DFT results

When Co$_{4}$Ni in #71 (+1.6% equibiaxial strain in (100), other strain components zero) is calculated with DFT (PBEsol), the magnetic moment is 1.42 μB/atom.
When U2Co3Si in P63/mmc is calculated with DFT (PBEsol), the magnetic moment is 0.04 μB/atom.
We ran r²SCAN-L on MoRhCoCu in #216 (remark: not the ground state) and found that its magnetic moment is 0.29 μB/atom.
We ran HSE12s on CrAs$_{2}$ in #58 (parallel spin alignment) and found that its magnetic moment is 1.00 μB/atom.
We ran PBEsol+U on SrFeBi$_{2}$O$_{6}$ in #146 and found that its magnetic moment is 0.40 μB/atom.
We ran DFT-LDA on CrTe$_{2}$ in #12 (two-up, one-down spin sequence) and found that its magnetic moment is 0.26 μB/atom. Measurements on CrTe2 (P-3m1) find a saturation moment per atom of 0.5667 μB.
When MnAl2 in P4/mmm is calculated with HSE06 hybrid DFT, the magnetic moment is 0.86 μB/atom.
When Ir4CoAl5 in P4/mmm (+1.2% biaxial strain in the (001) plane) is calculated with MS2, the magnetic moment is 0.06 μB/atom.
When Ca2AlCrF10 in P-1 (at 6 GPa) is calculated with DFT (PBEsol), the magnetic moment is 0.21 μB/atom.
When MoSbF$_{6}$ in #148 is calculated with DFT (PBEsol), the magnetic moment is 0.38 μB/atom.
We ran DFT (PBEsol) on WTaCo$_{8}$Al$_{2}$ in #156 and found that its magnetic moment is 0.23 μB/atom.
When Hf4FeZn3 in P4/mmm (spins alternating (100) planes) is calculated with DFT (PBEsol), the magnetic moment is 0.00 μB/atom.